## AgCaYZn [P4mm, tetragonal]
LAK results
remark: doubtful: it includes the strain energy of another functional's geometry
formation energy: -0.25 eV per atom

## Cd6S2Te3Se [Cm]
PBEsol results
volume: 29.8 Å³ per atom

## NaLaTe2 [P-3m1]
AM05 results
volume: 34.8 Å³ per atom

## Bi4CdGa4S [R3m, rhombohedral]
BEEF-vdW results
calculated band gap: 0.00 eV

## OTa6 [C2/m, monoclinic], at 10 GPa
PBEsol results
density of states within about 0.2 eV of the Fermi level: 0.504 states/eV per atom

## FGaSe [C2/m, monoclinic]
r2SCAN+D3(BJ) results
calculated smallest direct gap: 2.580 eV

## AgTe2Y [P3m1, trigonal]
SCAN+rVV10 results
formation energy: -1.00 eV per atom

## Hf3Pd2Ti [P4mm, tetragonal], -1.6% biaxial strain in the (001) plane
PBEsol results
density of states within about 0.2 eV of the Fermi level: 0.697 states/eV per atom
energy relative to the unstrained cell: 3.080 meV/atom
mean in-plane stress, positive in tension: -1.733 GPa

## AlInO6SnSr [R3, rhombohedral]
r2SCAN+D3(BJ) results
mean electronic relative permittivity: 3.209
long-wavelength refractive index (mean over directions): 1.791
birefringence (extraordinary less ordinary index): -0.160

## MoP [P-6m2, hexagonal], +2.25% shear strain between [11-20] and [1-100]
PBEsol results
phonon-limited resistivity at 300 K: 10.3 μΩ cm

## Sc2ZrGaN [P4/mmm]
MACE-MPA-0 (machine-learned potential) results
elastic constant C44: 85.57 GPa
Poisson's ratio (Hill average): 0.215
longitudinal speed of sound in a polycrystal: 6.662 km/s
transverse speed of sound in a polycrystal: 4.012 km/s
elastic Debye temperature: 514.2 K

## Cd2Hg2S3Se [Pmm2]
AM05 results
remark: doubtful: the gap is so narrow that the bands may be crossed or inverted
calculated band gap: 0.09 eV

## AuBrCs2 [R3m, rhombohedral]
HSE06 results
calculated smallest direct gap: 3.668 eV

## Hf3C2N [P-3m1]
PBEsol results
phonon-limited resistivity at 300 K: 9.8 μΩ cm

## SiSn [P6_3mc, hexagonal]
r2SCAN results
remark: doubtful
mean electronic relative permittivity: 14.30
long-wavelength refractive index (mean over directions): 3.782

## InLiMgO3 [Imm2, orthorhombic]
LDA results
calculated band gap: 2.54 eV

## HfS6SnZr [R3, rhombohedral], at 1 GPa
HSE06+D3(BJ) results
volume: 21.1 Å³ per atom

## AlBHfPbSe6 [R3, rhombohedral]
LAK results
hole mass (harmonic mean over directions): 0.754 m_e

## GePt6Si [I-42m, tetragonal]
rev-vdW-DF2 results
remark: doubtful: it includes the strain energy of another functional's geometry
formation energy: -0.34 eV per atom

## PbClI [P3m1], on the lattice of CaClI
r2SCAN+rVV10 results
lowest optical phonon at the zone centre (negative if imaginary): 71.02 cm⁻¹

## GaMn [Pm-3m, cubic]
PBEsol results
remark: without LO-TO splitting
highest zone-center phonon: 263 cm⁻¹

## zircon-type DyO4V
MACE-MPA-0 (machine-learned potential) results
remark: without LO-TO splitting
highest zone-center phonon: 870 cm⁻¹
lab value: highest zone-centre phonon 889 cm⁻¹ (Raman)

## Cu5Sn [C2/m], on the lattice of Pt5Sn
r2SCAN results
density of states within about 0.2 eV of the Fermi level: 0.307 states/eV per atom

## Sr2PtZn [P4/mmm]
rSCAN results
formation energy: -0.48 eV per atom